With DFT-PBEsol, we obtain for Ba1 O6 Sn1 Sr1 Zr1 [P4<sub>2</sub>/m] a ΔE<sub>f</sub> of -2.86 eV per atom.
With DFT-r2SCAN, we obtain for Sb2 Se1 Te1 [P3m1] (remark: doubtful: it includes the strain energy of another functional's geometry) a ΔE<sub>f</sub> of -0.15 eV per atom.
Calculations on Ag3 Br4 Cu1 [R-3m] with PBE+D3(BJ) (remark: doubtful: it includes the strain energy of another functional's geometry) yield a ΔE<sub>f</sub> of -0.37 eV per atom.
With PET-OMAD-S+D3(BJ) (machine-learned potential), we obtain for Hg2 S1 Te1 [P-4m2] a ΔE<sub>f</sub> of -0.11 eV per atom.
With SevenNet-l3i5 (machine-learned potential), we obtain for Si8 Ti3 Zr1 [Cm] a ΔE<sub>f</sub> of -0.59 eV per atom.
Calculations on Al1 La1 Mg1 O4 [I4mm] with DFT-PBEsol yield a ΔE<sub>f</sub> of -2.56 eV per atom.
Calculations on beta-silicon nitride with DFT-r2SCAN yield a ΔE<sub>f</sub> of -1.28 eV per atom. As measured, it has a formation enthalpy of -828 kJ/mol (powder, 298.15 K, fluorine combustion calorimetry).
With optB88-vdW, we obtain for Re1 S4 V1 [P-3m1] (remark: doubtful: it includes the strain energy of another functional's geometry) a ΔE<sub>f</sub> of -0.78 eV per atom.
Calculations on Ca1 Cd2 S3 [Cmmm] with PBE+D3 yield a ΔE<sub>f</sub> of -0.88 eV per atom.
With DFT-PBEsol, we obtain for Ba1 O6 Ti3 [P4/mmm] (remark: doubtful: it includes the strain energy of another functional's geometry) a ΔE<sub>f</sub> of -2.75 eV per atom.
Calculations on Al6 Co1 Ga6 Lu4 [Im-3m] with DFT-PBE yield a ΔE<sub>f</sub> of -0.48 eV per atom.
Calculations on Al3 Fe1 Y2 [R-3m] with optB88-vdW (remark: doubtful: it includes the strain energy of another functional's geometry) yield a ΔE<sub>f</sub> of -0.44 eV per atom.